DFT results

## Sb2S3 (space group Pnma), sheet, 2-layer slab
r²SCAN+D3(BJ) results
remark: doubtful: it includes the strain energy of another functional's geometry
cleavage energy: 0.47 J/m2

## shandite-type Rh3Pb2Se2
LAK results
electronic density of states near the Fermi level (within about 0.4 eV): 0.435 states/eV per atom

## WZrS2Te2 (space group P-6m2), Se atom occupying a Te lattice site (Se_Te), 1/8 substitution
rVV10 results
electronic density of states near the Fermi level (within about 0.4 eV): 0.517 states/eV per atom

## AgCuF4 (space group P21/c)
LDA results
lattice constant a: 4.954 Å
cell parameter along the b axis: 5.229 Å
unit-cell edge length c: 5.323 Å
mass per unit volume: 5.970 g cm⁻³
⟨d_NN⟩: 1.887 Å
interaxial angle β in the conventional cell: 93.56 °

## rock-salt SnTe (space group Fm-3m)
PBEsol results
Hill-averaged shear modulus G_H: 30.21 GPa
Hill-averaged Young's modulus: 74.58 GPa
elastic stiffness constant C11: 135.8 GPa
elastic stiffness constant C12: 2.28 GPa
elastic stiffness constant C44: 16.61 GPa
VRH Poisson's ratio: 0.234
measured: shear modulus = 19.7 GPa (ultrasonic pulse echo), Young's modulus = 51.2 GPa (ultrasonic pulse echo), C11 = 109.3 GPa (298 K), C12 = 2.1 GPa (cubic, 293 K), C44 = 11.72 GPa (298 K), Poisson's ratio = 0.267 (isotropic average of measured elastic constants)

## AuCuSnBi (space group P3m1), (11-20) facet, 6.7 Å slab
PBEsol results
electronic density of states near the Fermi level (within about 0.2 eV): 0.530 states/eV per atom

## SnSiGe2O8 (space group P-1)
PBEsol results
mass per unit volume: 6.015 g cm⁻³
⟨d_NN⟩: 1.845 Å
lattice constant a: 4.475 Å
cell parameter along the b axis: 5.305 Å
unit-cell edge length c: 5.305 Å
mean nearest-neighbour (NN) distance of silicon for a coordination number of 6: 1.819 Å

## wurtzite InN (space group P63mc)
PBEsol results
lattice constant a: 3.539 Å
unit-cell edge length c: 5.716 Å
mass per unit volume: 6.901 g cm⁻³
⟨d_NN⟩: 2.157 Å
shortest interatomic distance d_min: 2.157 Å
measured: a = 3.533, c = 5.693 Å (hexagonal), density = 6.81 g/cm³ (298 K)

## GeBi2Te4 (space group R3m)
r²SCAN+rVV10 results
theoretical minimum direct energy gap: 0.441 eV
measured: GeBi2Te4 (R-3m): band gap = 0.23 eV

## Sc8AlGaN10 (space group R-3m)
SevenNet-l3i5+D3(BJ) (machine-learned potential) results
cell volume per atom: 10.7 Å³ per atom

## orthorhombic SnSe (space group Pnma), sheet, 4-layer slab
rev-vdW-DF2 results
ionization energy: 4.55 eV
measured: SnSe (orthorhombic (GeS-type, Pnma)): ionisation energy = 4.92 eV ((100) face, XPS secondary cut-off)

## Ta2W2Mo (space group Cm)
r²SCAN+rVV10 results
electronic density of states near the Fermi level (within about 0.2 eV): 0.516 states/eV per atom

## Mg3Sn2SiN6 (space group P31m)
PBE+D3 results
cell volume per atom: 13.2 Å³ per atom

## W (space group Im-3m), substitutional Ti (Ti_W), 1/32 substitution
r²SCAN+SOC results
electronic density of states near the Fermi level (within about 0.4 eV): 0.370 states/eV per atom

## TaIrSi (space group Pnma), Pd atom occupying an Ir lattice site (Pd_Ir), 1/8 substitution
PBEsol results
electronic density of states near the Fermi level (within about 0.4 eV): 0.336 states/eV per atom

## PbCl2-type BaI2, (001) facet, 21.1 Å slab
PBEsol results
⟨d_NN⟩: 3.448 Å
z_max − z_min of the slab's atomic positions: 19.75 Å
shortest interatomic distance d_min: 3.387 Å

## Al4TeSeS2 (space group P3m1), Zn atom occupying an Al lattice site (Zn_Al) (site 3 of 4), 1/16 substitution
PBE+D3(BJ) results
remark: doubtful: the moment doesn't fit the electron count, so bands are partly filled on this k-mesh
net spin magnetisation per cell: 0.556 μB
maximum spin magnetic moment on a single atom: 0.077 μB

## CoCu (space group P-6m2), (11-20) facet, 12.3 Å slab
PBE results
electronic density of states near the Fermi level (within about 0.2 eV): 1.044 states/eV per atom
spin polarization around the Fermi energy: -65.15 %
maximum spin magnetic moment on a single atom: 1.812 μB

## ordered Sn0.25Si0.125Ge0.625 (space group Cm)
LDA results
cell volume per atom: 24.2 Å³ per atom

## ordered Hf0.5Zr0.5O2 (space group P21/c), (010) facet, 9.8 Å slab
r2SCAN results
remark: doubtful: it includes the strain energy of another functional's geometry
surface formation energy: 1.40 J/m2

## ordered Mg0.25Zn0.75O (space group Amm2), neutral Mg vacancy defect (v_Mg), simulation box of 32 atoms
LDA results
net spin magnetisation per cell: 1.958 μB
maximum spin magnetic moment on a single atom: 0.254 μB

## PdIr3Si8 (space group Cmmm)
LDA results
mass per unit volume: 8.323 g cm⁻³
⟨d_NN⟩: 2.440 Å
lattice constant a: 8.014 Å
cell parameter along the b axis: 11.32 Å
unit-cell edge length c: 3.994 Å
mean nearest-neighbour (NN) distance of iridium for a coordination number of 8: 2.443 Å

## In2ScGaAl4N8 (space group Cm)
PBEsol results
average electron effective mass: 0.23 m₀

## Na2S3 (space group Cmc21)
r²SCAN+rVV10 results
average electron effective mass: 0.51 m₀

## CaSn3Te4 (space group Pm-3m)
PBEsol results
remark: doubtful
Hill-averaged shear modulus G_H: 25.68 GPa
Hill-averaged Young's modulus: 65.09 GPa
ΔE_mix vs. Fm-3m SnTe and Fm-3m CaTe: 13.62 meV atom⁻¹
VRH Poisson's ratio: 0.267
longitudinal sound speed in the polycrystalline material: 3.664 km s⁻¹
polycrystalline shear wave velocity: 2.065 km s⁻¹

## Hf2CO (space group R-3m), neutral O self-interstitial (O_i), 28-atom cell, chemical potentials of the pure elements
SevenNet-0 (machine-learned potential) results
defect formation enthalpy ΔH_f: -3.83 eV

## Hg-1223 (HgBa2Ca2Cu3O8), neutral Cu vacancy defect (v_Cu) (site 2 of 2), 32-atom cell, chemical potentials of the pure elements
MACE-MPA-0 (machine-learned potential) results
defect formation enthalpy ΔH_f: 1.19 eV

## Ga2AlP3 (space group I-4m2), (100) surface, 3.9 Å film
PBEsol results
ionization energy: 5.73 eV

## CaCl2-type CaBr2 (space group Pnnm), Se atom occupying a Br lattice site (Se_Br), 1/16 substitution
LDA results
remark: doubtful: it includes the strain energy of another functional's geometry
substitution energy E_sub: 2.95 eV

## MgTa2O6 (space group P42/mnm), (001) surface, 18.4 Å film
RPBE results
E_vac − E_CBM: 4.50 eV

## Ti2HfCN2 (space group Imm2), (010) surface, 8.7 Å film
r2SCAN results
electronic density of states near the Fermi level (within about 0.2 eV): 0.281 states/eV per atom

## cubic PdSe2, Br atom occupying a Se lattice site (Br_Se), 1/16 substitution
LDA results
electronic density of states near the Fermi level (within about 0.4 eV): 0.553 states/eV per atom